First-principles data

Crystal, Space group, System, Functional, Remark, VBM depth below vacuum [eV], experiment
silicon(IV) oxide, -, "(110)-cut slab, thickness of about 12 Å, with substitution of the outermost O by S", PBE0@PBE, -, 8.33, -
hexagonal zinc monosulfide, -, "(11-20) surface plane, thickness t = 3.8 Å", PBE, -, 6.34, ZnS (phase not stated): ionisation energy 7.5 eV (photothreshold)
rhombohedral ordered Mg0.5Zn0.5Te, #160, "(11-20) surface plane, thickness t = 8.8 Å", r2SCAN+D4, -, 5.80, -
hexagonal Ca3S2Se, #187, "(11-20) surface plane, thickness t = 4.0 Å", r2SCAN, -, 5.48, -
HgTe, F-43m, "(110) surface, 11.5 Å film", PBE, -, 4.47, HgTe (F-43m): ionisation energy 5.5 eV (photoelectric threshold)
InGaS3, Cc, "(010) surface, 10.0 Å film", PBEsol, -, 5.64, -
rhombohedral ordered LiTa0.5Nb0.5O3, #148, "(11-20) surface plane, thickness t = 10.4 Å", PBE, "doubtful: the cells may differ in a second way, such as a distortion that only some of them made, so their differences needn't come from the stated change", 6.82, -
ScInN2, -, "(11-20) film, about 7 Å thick, with Ga for the outermost Sc", RPBE, -, 5.56, -
BiSbTe3, P21/m, "sheet, 1 layer", PBE+D3(BJ), -, 5.10, -
SiGe, R-3m, "(11-20) surface, 7.9 Å film, hydrogen-capped", PBEsol, -, 4.60, -
antiferrodistortive strontium titanium trioxide, -, "(100) surface plane, thickness t = 8.2 Å", PBE, -, 6.28, "SrTiO3 (cubic perovskite, Pm-3m): ionisation energy 7.5 eV ((001) face, photoelectron spectroscopy)"
hexagonal titanium(IV) oxide, #180, "(10-11) surface plane, thickness t = 7.8 Å", PBE, -, 7.88, TiO2 (phase not stated): ionisation energy 7.3 eV
rhombohedral ordered Ga0.4Al0.6As0.8Sb0.2, #160, "(11-20) surface plane, thickness t = 4.1 Å", PBE+D3(BJ), -, 5.28, -
hexagonal boron nitride, #187, "two-dimensional (2D) nanosheet, 4 layers thick", HSE06@PBE, doubtful, 6.68, -
monoclinic ordered In0.25Ga0.25Al0.5Sb, #8, "(010) surface plane, thickness t = 4.4 Å", PBEsol, -, 4.98, -
KLiAu2S2, Amm2, "(010) surface, 14.7 Å film", r2SCAN, "doubtful: the cells may differ in a second way, such as a distortion that only some of them made, so their differences needn't come from the stated change", 4.81, -